| Formula | Symmetry | Case | Method | Remark | Computed E_gap [eV] | observed |
|---|---|---|---|---|---|---|
| TaNb5C6 | Pmm2, orthorhombic | - | GGA-PBE | - | 0.00 | - |
| Mg7Li | P-6m2, hexagonal | - | PBE+D4 | - | 0.00 | - |
| Mg2GeO4 | P-3m1 | +1.6% uniaxial strain along [11-20] | HSE06@PBE | - | 5.39 | Mg2GeO4 (spinel, Fd-3m): optical gap 5.1 eV (film, spectroscopic ellipsometry) |
| zinc-blende AlP | - | -1.2% biaxial strain in the (110) plane | GGA-PBE | - | 1.48 | unstrained AlP (F-43m): band gap 2.45 eV (300 K, indirect absorption edge) |
| LiGaNb2O6 | Pmm2, orthorhombic | at 8 GPa | HSE | - | 0.00 | - |
| Ga2ScAlO6 | P4/mmm, tetragonal | - | r²SCAN | - | 0.00 | - |
| PbCdH4 | P4/mmm | at 4 GPa | GGA-PBE | - | 0.00 | - |
| Mg2ZnO3 | P-3m1, trigonal | +1.5% biaxial strain in the (0001) plane, other dimensions held | GGA-PBEsol | - | 2.86 | - |
| PdNiGe | Amm2, orthorhombic | - | GGA-PBE | - | 0.00 | - |
| Fe2OSeI2 | P4mm, tetragonal | - | r²SCAN | - | 0.00 | - |
| Ga4Se3S | P3m1 | P3m1 order with 0% unlike pairs | HSE06@PBE | - | 1.70 | - |
| TaNb3S4Se4 | P3m1, trigonal | +3.6% biaxial strain in the (0001) plane, other dimensions held | PBE+D3(BJ) | - | 0.00 | - |
| rutile TiO2 | P42/mnm, tetragonal | - | WC | - | 1.85 | band gap 3.0 eV (rutile, direct) |
| Ag2S | Cmcm, orthorhombic | - | HSE | - | 2.16 | Ag2S (low-temperature monoclinic, P21/c): band gap 1.0 eV (298 K) |
| B5AlP4As2 | Cm, monoclinic | - | HSE06@PBE | - | 1.43 | - |
| SrYbMg4Sb4 | P2/m, monoclinic | - | HSE | doubtful: the step to a band edge, which was taken from another method's bands, may not hold here; 4f levels left out | 1.15 | - |
| Al2AsSb | Pmn21, orthorhombic | - | LDA | - | 0.87 | - |
| cubic PbZrO3 | Pm-3m | started as Pmmm | HSE06@PBE | - | 3.50 | - |
| SnSi4C2Ge3 | Cm, monoclinic | +2% uniaxial strain along [001], other dimensions held | optB88-vdW | - | 0.00 | - |
| LaTaP2F2 | R-3m, rhombohedral | - | r²SCAN | - | 0.00 | - |
| HfZrSi2O8 | I-4m2, tetragonal | at 12 GPa | HSE06@PBE | - | 7.23 | - |
| SrMgSe2 | R-3m | +1.5% biaxial strain in the (0001) plane, other dimensions held | PBEsol+D3 | - | 2.17 | - |
| B2 HfPt | Pm-3m, cubic | - | WC | - | 0.00 | - |
| TaMnPtAl | F-43m | - | RPBE | - | 0.00 | - |